DFT results

Compound & Space group & Case & experiment & Method & Remark & Theoretical Eg [eV] \\
\hline
InOF & Fddd, No. 70 & +1.5% equibiaxial strain in (010) & - & HSE06@PBE & - & 2.69 \\
PtSeTe & P3m1, No. 156 & under an applied pressure of 1 GPa & - & LDA (VWN) & - & 0.00 \\
La2FeMnO6 & Fm-3m, No. 225 & - & - & HSE & - & 0.00 \\
w-BN & P63mc, No. 186 & - & BN (hexagonal, P63/mmc): band gap 5.9 eV (direct) & LDA (VWN) & - & 5.01 \\
Cd4S2SeTe & Cm, No. 8 & -2% equibiaxial strain in (001) & - & HSE06@PBE & - & 1.10 \\
3C-SiC & - & -2% equibiaxial strain in (001) & unstrained SiC (3C, zincblende, F-43m): band gap 2.4 eV (298 K) & GW (G₀W₀@LDA) & - & 2.07 \\
baddeleyite-type TiO2 & P21/c, No. 14 & under an applied pressure of 12 GPa & TiO2 (phase not stated) at ambient pressure: band gap 3.2 eV (pure) & GGA-PBEsol & - & 2.17 \\
Ti3Mo3Al2C4 & P3m1, No. 156 & under an applied pressure of 7.5 GPa & - & r²SCAN & - & 0.00 \\
ordered Ge1.5Si1.5N4 & R-3m, No. 166 & ε_[0001] = +2.4%, uniaxial & - & GGA-PBE & - & 2.34 \\
RbBr2Cl & P4/mmm, No. 123 & - & - & HSE & - & 2.77 \\
In4Ga2Se5S & - & two-dimensional crystal, +1.5% in-plane biaxial strain & - & GGA-PBEsol & - & 1.45 \\
ordered W0.25Mo0.75Te2 & Pmm2, No. 25 & +1% equibiaxial strain in (010) & - & GGA-PBE & - & 0.80 \\
wurtzite BeTe & - & - & BeTe (zinc blende, F-43m): band gap 2.8 eV (300 K, indirect, optical reflection) & HSE & - & 2.88 \\
ZnGeN2 & R3m, No. 160 & +1.6% equibiaxial strain in (0001) & unstrained ZnGeN2 (orthorhombic, Pna21): band gap 3.3 eV (direct) & mBJ & doubtful: so small a gap may close between the k-points & 0.08 \\
Cd3S2Te & P3m1 & - & - & PBE0 & - & 1.26 \\
ordered In0.75Al0.25Sb & Pmm2, No. 25 & +1.5% equibiaxial strain in (100) & - & optB88-vdW & - & 0.00 \\
HfSSe & - & two-dimensional crystal & - & HSE06@PBE & - & 1.58 \\
B3 MgTe & - & - & band gap 3.6 eV & PBE0@PBE & - & 3.76 \\
Ga5AlN6 & P3m1 & +1% uniaxial strain along [11-20], other dimensions held & - & PBE0@PBE & - & 4.05 \\
FeNiB2 & Imma, No. 74 & +1.5% equibiaxial strain in (001) & - & DFT-LDA & - & 0.00 \\
Zn4GeSiO8 & I-4 & - & - & HSE06@PBE & - & 4.25 \\
Rb5Cl4I & P4/mmm & - & - & GW (G₀W₀@PBEsol) & - & 6.20 \\
TiNiGe & Pnma, No. 62 & +2.4% equibiaxial strain in (010) & - & BLYP & - & 0.00 \\
Ge2Si5C & Pmm2, No. 25 & applied [010]–[001] shear of +5.4% & - & r²SCAN & - & 0.00 \\
InGaS3 & R32, No. 155 & -0.8% equibiaxial strain in (0001) & unstrained InGaS3 (P61): band gap 2.73 eV (imaging spectroscopic ellipsometry) & HSE06@PBE & - & 1.40 \\
Ga2BP3 & Imm2, No. 44 & +3% (001) biaxial strain, out-of-plane dimension fixed & - & PBEsol+D3(BJ) & - & 0.69 \\
GeI2 & P42/mnm, No. 136 & - & GeI2 (P-3m1): band gap 2.59 eV (optical measurement) & GGA-PBE & - & 1.15 \\
GePS3 & Pc, No. 7 & - & - & HSE & - & 2.92 \\
Ti4SiC & Imma & - & - & GGA-PBE & - & 0.00 \\
Mg2PBr & P-6m2 & +1.5% shear strain between [1-100] and [11-20] & - & HSE06@PBE & - & 1.62 \\
Cu2ZnO4 & I41/a, No. 88 & -1% equibiaxial strain in (110) & - & r²SCAN & - & 0.19 \\
WMoSe2Te2 & P3m1 & at 4.5 GPa & - & GW (G₀W₀@PBE) & doubtful & 0.68 \\